Computed values

Formula  Symmetry  Case  Method  Atomic volume [Å^3/atom]  expt.
GdLaO$_{2}$S  #156  -  MACE-MPA-0 (machine-learned potential)  18.6  -
MoTi  #65  (001) plane strained biaxially by -0.5%  PBE  15.9  -
Zn$_{2}$CdS$_{2}$Se  #156  -  Stillinger-Weber (force field)  22.2  -
Cr$_{2}$CuS$_{4}$  #10  -  MACE-MPA-0 (machine-learned potential)  17.0  Cr2CuS4 (Fd-3m): volume 16.86 Å³/atom (diffraction)
MoWSe$_{4}$  #187  (0001) plane strained biaxially by -1.6%  PET-OMat-S+D3(BJ) (machine-learned potential)  19.4  -
NbMoS4  P-6m2  +2% biaxial strain in the (0001) plane  LDA  18.1  -
CaZrPd4P4  C2/m  -0.5% biaxial strain in the (100) plane  r2SCAN  16.0  -
Ga$_{2}$V  #181  -  rSCAN  14.9  -
B1 SiC  -  -  PBE  8.3  SiC (R3m): volume 10.36 Å³/atom (diffraction)
Fe  #225  -  PBEsol  9.9  volume 11.58 Å³/atom (diffraction)
MgLa2TiO6  R-3  -  PBE  12.4  MgLa2TiO6 (P21/c): volume 12.10 Å³/atom (diffraction)
Ti$_{3}$PtSi$_{4}$  #38  -  PBEsol  14.3  -
Cu$_{3}$Co  #47  -  MEAM (force field)  11.8  -
Zr$_{2}$BiKO$_{6}$  #225  -  r2SCAN  14.1  -
Chevrel-phase Mo$_{6}$BaS$_{8}$  -  (0001) plane strained biaxially by +1.6%  PET-OMat-S (machine-learned potential)  20.7  unstrained Mo6BaS8 (R-3): volume 19.54 Å³/atom (177 K, diffraction)
GeSi5  I-4m2  -0.5% biaxial strain in the (110) plane  Tersoff (force field)  20.3  -
Co$_{7}$Zr$_{4}$Ge$_{6}$  #229  -  SevenNet-0 (machine-learned potential)  14.5  -
2H-WSe2  P63/mmc  +1.6% biaxial strain in the (0001) plane  PBE+D3(BJ)  20.4  unstrained WSe2 (P63/mmc): volume 20.26 Å³/atom (diffraction)
HfMg$_{4}$N$_{4}$  #215  -  PBE  13.2  -
WZrNa$_{2}$S$_{4}$  #187  (11-20) plane strained biaxially by +1%  PBE  19.2  -
B1 CsCl  -  -  PBEsol  40.8  volume 43.24 Å³/atom (diffraction)
Pt$_{3}$Se$_{4}$Te$_{2}$  #12  -  PET-MAD-S 1.6 (machine-learned potential)  24.0  -
Mg$_{4}$SSe$_{3}$  #160  -  revTPSS  25.6  -
CdMgSe$_{2}$  #156  (11-20) plane strained biaxially by +0.75%  PET-OMat-S (machine-learned potential)  28.6  -